DFT results

| compound | space group | system | measured | functional | remark | mean atomic volume [A^3/atom] |
|---|---|---|---|---|---|---|
| LiTiSe₂ | P3̄m1 | external pressure of 4 GPa | - | SCAN+rVV10 | - | 17.1 |
| Mg3BN3 | P4/mmm | +1.5% biaxial strain in the (100) plane | unstrained Mg3BN3 (P63/mmc): volume = 12.46 Å³/atom (diffraction) | SOGGA11 | - | 11.0 |
| C2H4N4 | P21/c | - | volume = 10.23 Å³/atom (200 K, diffraction) | CHGNet 0.3.0+D3(BJ) (machine-learned potential) | - | 10.1 |
| lead iron tantalate | Pmm2 | +1% uniaxial deformation along [001] | - | MACE-MPA-0 (machine-learned potential) | not the ground state | 13.7 |
| Cs₄CdBi₂Cl₁₂ | R3̄m | - | - | PET-OMAD-S (machine-learned potential) | - | 32.0 |
| scheelite-type BaMoO4 | I41/a | -1.5% biaxial strain in the (001) plane | unstrained BaMoO4 (I41/a): volume = 16.67 Å³/atom (298 K, diffraction) | HSE06 hybrid DFT | - | 16.6 |
| C₂H₁₀BN | P2₁/c | external pressure of 3 GPa | - | SevenNet-l3i5+D3(BJ) (machine-learned potential) | - | 6.7 |
| W₂Mo₃Ni | Cm | - | - | HISS | - | 14.9 |
| CsK2InBr4 | I4/mmm | at 4 GPa | - | r²SCAN-L | - | 33.3 |
| LiTePSe | R3m | - | - | SCAN+rVV10 | - | 26.0 |
| C12H12O4 | C2/m | at 4.5 GPa | C12H12O4 (C2/m) at ambient pressure: volume = 9.20 Å³/atom (293 K, diffraction) | PET-OMat-S+D3(BJ) (machine-learned potential) | - | 7.3 |
| TiTaFeCo | F4̄3m | - | - | r2SCAN meta-GGA | - | 13.8 |
| TiMo₂Cu | P4mm | - | - | LAK | - | 15.5 |
| Pt₅SSe₄Te₅ | P3m1 | - | - | rev-vdW-DF2 | - | 22.3 |
| AgNCO | R3m | - | - | PET-OMat-S (machine-learned potential) | - | 16.0 |
| Ni₂AgCu₅ | C2/m | +2% uniaxial deformation along [001] | - | EAM (force field) | - | 12.5 |
| Ta3N5 | Cmcm | +3% uniaxial strain along [001] | unstrained Ta3N5 (Cmcm): volume = 12.82 Å³/atom (diffraction) | r2SCAN meta-GGA | - | 13.0 |
| CdZn₂O₃ | P3m1 | +0.75% biaxial strain parallel to (101̄0) | - | BEEF-vdW | - | 14.1 |
| Y₄CGa₂ | I4/mmm | - | - | GGA-PBEsol | - | 23.3 |
| C₁₀H₁₀Cl₂HgN₆O₂ | P1̄ | external pressure of 4.5 GPa | C10H10Cl2HgN6O2 (P-1) at ambient pressure: volume = 11.54 Å³/atom (298 K, diffraction) | r²SCAN+rVV10 | - | 9.2 |
| B2 cobalt monosilicide | - | +1.6% uniaxial deformation along [001] | - | GGA-PBEsol | - | 10.4 |
| Ga₂In₅As₂Sb₅ | R3m | - | - | PET-OMat-S (machine-learned potential) | - | 32.7 |
| HfSnPt₂Se₈ | P2/m | -0.75% biaxial strain parallel to (001) | - | rev-vdW-DF2 | - | 23.4 |
| BaAgCuPb₂ | P4/nmm | - | - | HSE12 | - | 27.0 |
| Ti₄InAs₃ | P6₃/mmc | +3% biaxial strain parallel to (112̄0) | - | r2SCAN meta-GGA | - | 19.0 |
| Co₃Ni | P6̄m2 | external pressure of 8 GPa | - | SevenNet-0 (machine-learned potential) | - | 10.3 |
| CaScAg2Ge2 | P-3m1 | - | - | GGA-PBEsol | - | 19.9 |
| TaNbRu3 | Cmcm | - | - | GGA-PBEsol | - | 15.3 |
| Pd₂Au₃AgIn₃ | P6̄2m | external pressure of 5 GPa | - | GGA-PBEsol | - | 17.1 |
| Li₂YSbS₄ | I4̄m2 | - | - | GGA-PBEsol | - | 19.8 |
| magnesium aluminum oxide | R3m | -3.6% uniaxial deformation along [112̄0] | unstrained MgAl2O4 (Fd-3m): volume = 9.45 Å³/atom (diffraction) | r2SCAN meta-GGA | - | 9.3 |
| PtS | P42/mmc | - | volume = 18.36 Å³/atom (diffraction) | GGA-PBEsol | - | 18.3 |